First-principles data

AgCuHgSnTe4 (I-4) by r²SCAN+rVV10 → volume 31.4 A^3/atom
Zn2YbSb2 (P-3m1, No. 164) by r²SCAN+rVV10 → n(Yb 5d) per atom summed over filled states 1.9, n(Yb 4f) per atom summed over filled states 13.9, occupied Yb 4f band centre relative to E_F -0.29 eV, n(Zn 3d) per atom summed over filled states 10, occupied Zn 3d band centre relative to E_F -8.11 eV, n(Sb 5s) per atom summed over filled states 1.6
K2TeAt4 (I4/mmm, No. 139) by r²SCAN+rVV10 → volume 45.7 A^3/atom
Cd3(C4O4)2(OH)2 (C2/m, No. 12) by r²SCAN+rVV10 → C46 8.5 GPa
AlCr2 (P-3m1, No. 164) by r2SCAN → Cr-site V_zz -0.39 ×10²¹ V/m², η of the EFG at Cr 0.00, magnitude of the Cr quadrupole coupling constant 1.42 MHz, highest NQR transition frequency for Cr 0.710 MHz, Al-site V_zz 1.37 ×10²¹ V/m², η of the EFG at Al 0.00
Sc2S3 (R-3c, No. 167) by HSE06 → calculated minimum direct energy gap 2.80 eV, calculated band gap in the presence of spin-orbit coupling 2.56 eV [measured: Sc2S3 (Fddd): band gap 2.8 eV, band gap 2.53 eV (powder, diffuse reflection spectroscopy)]
CuMnAu2O6 (C2/c) by r²SCAN+U → NN Mn–O separation 1.86 Å, NN Cu–O separation 1.90 Å, NN Au–O separation 1.95 Å
Ru3Sc2Si (P63/mmc, No. 194) by r2SCAN → NN Ru–Si separation 2.51 Å, NN Sc–Ru separation 2.88 Å
BiAu2Cu2 (P4/mbm, No. 127) by r2SCAN → ω_p 6.49 eV, root-mean-square Fermi velocity 10.2 ×10⁵ m/s, ρ_0 × λ 12.5 ×10⁻¹⁶ Ω m², minimum plasma frequency 6.18 eV, plasma frequency along the direction where it is highest 6.63 eV, product of resistivity and electron mean free path along the most favourable axis 12.4 ×10⁻¹⁶ Ω m²
W3Nb13 (Amm2, No. 38) by r2SCAN → R(450 nm) 57 %, R(550 nm) 56 %, R(633 nm) 58 %, R(650 nm) 58 %
RuZrAcO6 (P312, No. 149) by r2SCAN → ab-plane hole mass 8.3 m0, c-axis hole mass m_h,c 18 m0
Nb3NiSe6 (P6322, No. 182) by r2SCAN → shear modulus 53.5 GPa, elastic modulus (E) 130 GPa, Poisson ratio 0.21, density ρ 6.76 g/cc, bulk modulus (K) 73.1 GPa, universal anisotropy index A^U 0.19